Simulation summary

compound; symmetry; case; functional; remark; result; experiment
W2V2SeTe7; P3m1; -; r²SCAN; doubtful: it includes the strain energy of another functional's geometry; heat of formation -0.28 eV/atom; -
MnHgTe2; P-3m1; -; r²SCAN; -; net spin moment 0.77 μB per atom; -
Co6ZrGe6; P6/mmm; shear strain of +4.5% between the [0001] and [1-100] directions; GGA-PBE; -; "mean nearest-neighbour distance 2.423 Å; minimum first-shell coordination distance d_min of Co 2.377 Å; longest center-to-vertex distance in the Co coordination polyhedron 2.672 Å"; -
CuCs2F6; Fm-3m; -; GGA-PBE; -; atomic volume 21.1 Å³ per atom; volume = 19.41 Å³/atom (diffraction)
ReWS3Te; P3m1; -; DFT-LDA; -; "density of electronic states g(E) within roughly 0.2 eV on either side of the Fermi level 0.488 states/eV per atom; maximum atom-resolved spin moment 0.001 μB"; -
Be2CaCS; P3m1; biaxially strained by +3.6% in the (0001) plane; SevenNet-l3i5 (machine-learned potential); -; lowest Γ-point phonon frequency excluding acoustic modes (imaginary reported as negative) 158.0 cm⁻¹; -
zinc-blende GaAs; F-43m; +1.5% biaxial strain in the (110) plane, other dimensions held; DFT-LDA; without LO-TO splitting; highest phonon wavenumber at q = 0 (without LO–TO splitting) 265 cm⁻¹; unstrained GaAs (F-43m): highest zone-centre phonon = 267.5 cm⁻¹ (zone-centre TO phonon)
Pd5Fe5B2; F-43m; -; GGA-PBE; -; heat of formation -0.10 eV/atom; -
MoWSe2Te2; P21/m; biaxially strained by -0.8% in the (001) plane; PBE+D3(BJ); -; atomic volume 22.7 Å³ per atom; -
CoIr2; P-3m1; +2% biaxial strain in the (0001) plane; GGA-PBEsol; -; "density of electronic states g(E) within roughly 0.2 eV on either side of the Fermi level 1.110 states/eV per atom; average electron speed at the Fermi level 4.429 10⁵ m/s; spin polarisation in the vicinity of the Fermi level -19.73 %; maximum atom-resolved spin moment 1.612 μB; strain-induced change in total energy 22.65 meV per atom; ⟨σ_∥⟩ (tension positive) 13.62 GPa"; -
Sn2Au3Pd3; R3m; -; PET-OMat-S (machine-learned potential); -; heat of formation -0.25 eV/atom; -
NiCoRuSi6; P3m1; -; MACE-MPA-0 (machine-learned potential); -; atomic volume 13.8 Å³ per atom; -
SnSi2C3; P3m1; biaxially strained by -1% in the (0001) plane; GGA-PBE; -; "strain-induced change in total energy 3.376 meV per atom; ⟨σ_∥⟩ (tension positive) -4.238 GPa"; -
GeSi7; Cm; relaxed from the Cm phase; GW (G0W0@PBEsol); -; computed E_g^dir 1.359 eV; -
NiPtRu2; P2/m; cell parameters taken from Fe2PtNi; GGA-PBE; -; net spin moment 0.00 μB per atom; -
3R-tungsten disulfide; -; -; PBE0@PBE; -; computed E_g^dir 3.039 eV; smallest direct gap = 2.06 eV (3R, 77 K, A exciton transition energy, exciton binding not added)
wurtzite cadmium selenide; P63mc; -; MS2; -; computed E_g^dir 0.982 eV; band gap = 1.8 eV (295 K)
TiS3 (titanium trisulfide); P21/m; biaxially strained by -0.75% in the (001) plane; PBE+D3(BJ); -; atomic volume 17.6 Å³ per atom; unstrained TiS3 (P21/m): volume = 18.12 Å³/atom (293 K, diffraction)
vanadium aluminum carbide MAX phase; P63/mmc; biaxially strained by +1% in the (0001) plane; GGA-PBE; -; atomic volume 12.2 Å³ per atom; -
NiTi2; I4/mcm; -; r²SCAN; -; density of electronic states g(E) within roughly 0.2 eV on either side of the Fermi level 1.331 states/eV per atom; -
Pt2Co3Fe5; P4/mmm; -; GGA-PBEsol; -; atomic volume 12.0 Å³ per atom; -
GaIn7Al4N12; P3m1; -; vdW-DF-cx; -; direction-averaged hole mass m_h (harmonic mean) 0.242 m_0; -
Al10MoNb; P312; -; vdW-DF-cx; -; heat of formation -0.22 eV/atom; -
Ga3Al3N4As2; P3m1; biaxially strained by +2.4% in the (0001) plane; GGA-PBEsol; -; computed E_gap 0.00 eV; -
NbMoPt2; Pm; -2% biaxial strain in the (001) plane; r²SCAN; -; "longest center-to-vertex distance in the Nb coordination polyhedron 3.052 Å; strain component in the direction normal to (001) 3.652 %"; -
CdGeNAs; P3m1; under 2 GPa pressure; GGA-PBE; -; atomic volume 19.7 Å³ per atom; -
Bi2AlIn; R3m; biaxially strained by -0.8% in the (0001) plane; GGA-PBEsol; -; "strain-induced change in total energy 1.269 meV per atom; ⟨σ_∥⟩ (tension positive) -0.644 GPa"; -
InB5N3Sb3; C2; -; PET-MAD-S 1.6+D3(BJ) (machine-learned potential); -; lowest Γ-point phonon frequency excluding acoustic modes (imaginary reported as negative) -64.41 cm⁻¹; -
Cs2S3 (dicesium trisulfide); Cmc21; biaxially strained by +2% in the (010) plane; HSE; -; computed E_gap 2.38 eV; -
CoAgCaAs2; I-4m2; biaxially strained by -2.25% in the (110) plane; GGA-PBE; not the ground state; computed E_gap 0.00 eV; -
TaNbN; P31m; -; GGA-PBEsol; -; heat of formation -1.09 eV/atom; -
PtRh3CuAl3; P4mm; -; PET-OMat-S (machine-learned potential); -; atomic volume 13.6 Å³ per atom; -